Task: estimate the r2SCAN meta-GGA result for monoclinic BaMgSO [P21/m] (constrained to the BaMnSO lattice).
Answer: highest zone-centre vibration of the computed cell 674.9 cm⁻¹

Q: What does PET-OMat-S (machine-learned potential) give for Cu6SnSb [Fm-3m]?
A: The volume is 15 Å³ per atom.

Task: estimate the DFT-LDA result for LaGaSe2 [P21] (+3% biaxial strain in the (001) plane).
Answer: theoretical band gap 0.6 eV

Task: estimate the Stillinger-Weber (force field) result for Hg2CdSTe2 [Cm].
Answer: lowest optical phonon at the zone centre (negative if imaginary) 53.70 cm⁻¹

Q: What does r2SCAN meta-GGA give for trigonal ScTlGeF6 [P312]?
A: The hole mass (harmonic mean over directions) is 2.639 m_e.

Task: estimate the DFT-LDA result for Zn3Si [Cmmm] (on the lattice of Cu3Si) (remark: doubtful).
Answer: mean Fermi velocity 13.51 10⁵ m/s

Task: estimate the HSE06 hybrid DFT result for tetragonal RuRh2Al3 [P4/mmm] (remark: without LO-TO splitting).
Answer: top optical phonon 405 cm⁻¹

Task: estimate the PET-OMat-S (machine-learned potential) result for tetragonal Cs5AuBr4 [I4/mmm].
Answer: shear modulus (Hill average) 4.98 GPa, Young's modulus (Hill average) 12.90 GPa, elastic constant C11 16.75 GPa, elastic constant C12 10.21 GPa, elastic constant C13 4.30 GPa and elastic constant C33 22.81 GPa

Q: What does r2SCAN meta-GGA give for cubic Zr3TiO8 [P-43m] (-0.8% isotropic strain within the (001) plane)?
A: The volume is 11 Å³ per atom.

Q: What does vdW-DF give for Zr4SnC2Se [P-6m2]?
A: The energy of formation is -1.0 eV per atom.

Q: What does DFT (PBEsol) give for AgZnPO4 [I-4] (-1.6% biaxial strain in the (001) plane)?
A: The volume is 14 Å³ per atom.
As measured, unstrained AgZnPO4 (P21/c) has a volume of 14.08 Å³/atom (296 K, diffraction).

Task: estimate the SevenNet-0 (machine-learned potential) result for tetragonal LaY2TiO [P4/mmm].
Answer: energy of formation -1.0 eV per atom

Task: estimate the PET-MAD-S 1.6 (machine-learned potential) result for monoclinic Mg2PbSnSe4 [P2/m].
Answer: volume 24 Å³ per atom

Task: estimate the r2SCAN meta-GGA result for tetragonal Ag2CdVTe4 [I-42m].
Answer: density of states within about 0.2 eV of the Fermi level 0.403 states/eV per atom, spin polarisation near the Fermi level 79.91 % and largest spin moment on one atom 1.637 μB

Q: What does AM05 give for orthorhombic Sc2TiRu3Si3 [Amm2]?
A: The density of states within about 0.2 eV of the Fermi level is 0.372 states/eV per atom.

Q: What does DD-r2SCANH give for cubic ZrPtGe [F-43m] (-1.5% isotropic strain within the (001) plane)?
A: The theoretical band gap is 1.5 eV.

Task: estimate the DFT (PBEsol) result for rhombohedral Sn2Pb3Se2Te3 [R3m] (remark: without LO-TO splitting).
Answer: top optical phonon 140 cm⁻¹

Task: estimate the r2SCAN meta-GGA result for half-Heusler ScPdSb (+1% isotropic strain within the (001) plane).
Answer: energy relative to the unstrained cell 2.045 meV/atom and mean in-plane stress, positive in tension 1.560 GPa

Q: What does MACE-MPA-0 (machine-learned potential) give for tetragonal Pd3PtNi4Ge2Si2 [I4mm]?
A: The shear modulus (Hill average) is 40.16 GPa, the Young's modulus (Hill average) is 111.3 GPa, the highest zone-centre vibration of the computed cell is 410.7 cm⁻¹, the energy of mixing from Pt2Ni2GeSi and Pd2Ni2GeSi in the P4mm structure is -3.522 meV/atom, the Poisson's ratio (Hill average) is 0.386 and the longitudinal speed of sound in a polycrystal is 4.687 km/s.

Task: estimate the r2SCAN meta-GGA result for half-Heusler TiCoAs [F-43m].
Answer: mean electron mass 2.61 electron masses

Q: What does BEEF-vdW give for monoclinic Sr2AgSn3 [Cm]?
A: The density of states within about 0.2 eV of the Fermi level is 0.500 states/eV per atom.

Task: estimate the optPBE-vdW result for monoclinic TeCl [C2/m].
Answer: energy of formation -0.5 eV per atom

Task: estimate the HSE06+D3(BJ) result for BiAsSe [C2/m] (at 0.5 GPa).
Answer: volume 26 Å³ per atom

Task: estimate the r2SCAN meta-GGA result for orthorhombic VAl [Cmmm].
Answer: lattice constant a 3.566 Å, lattice constant b 3.898 Å, lattice constant c 4.036 Å, density 4.613 g/cm³ and mean distance to the nearest neighbour 2.642 Å

Q: What does HSE06 hybrid DFT give for cubic MgSc3O [Pm-3m]?
A: The energy of formation is -1.3 eV per atom.

Task: estimate the DFT (PBEsol) result for triclinic Sr3CaPb2Sn2O12 [P1].
Answer: volume 14 Å³ per atom

Task: estimate the DFT (PBEsol) result for CaMn2Si2N [I4/mmm] (remark: not the ground state).
Answer: elastic constant C13 112.8 GPa, elastic constant C33 376.8 GPa, elastic constant C44 59.23 GPa, largest spin moment on one atom 1.098 μB and Poisson's ratio (Hill average) 0.347

Q: What does LDA+SOC give for NbMoAl10 [P312]?
A: The density of states within about 0.4 eV of the Fermi level is 0.421 states/eV per atom.

Q: What does DFT (PBEsol) give for Cu2HgSnSTe3 [Cm] (at 1.5 GPa)?
A: The lowest optical phonon at the zone centre (negative if imaginary) is 34.29 cm⁻¹.

Q: What does HSE06+BSE give for orthorhombic CaPbTi2O6 [Pmm2]?
A: The binding energy of the lowest direct exciton is 0.490 eV, the energy of the lowest bright exciton is 4.088 eV and the refractive index at 589 nm with excitons is 2.280.

Q: What does HSEsol+SOC give for trigonal Co2AlGe2 [P-3m1] (under biaxial strain of +2% in the (0001) plane, other dimensions fixed)?
A: The density of states within about 0.2 eV of the Fermi level is 0.260 states/eV per atom, the energy relative to the unstrained cell is 9.903 meV/atom and the mean in-plane stress, positive in tension is 5.785 GPa.

Q: What does GLLB-SC give for 2H-AlP (+0.8% isotropic strain within the (0001) plane)?
A: The theoretical smallest direct gap is 3.805 eV.
When unstrained AlP (F-43m) is measured, the smallest direct gap is 3.6 eV (298 K, at zone centre).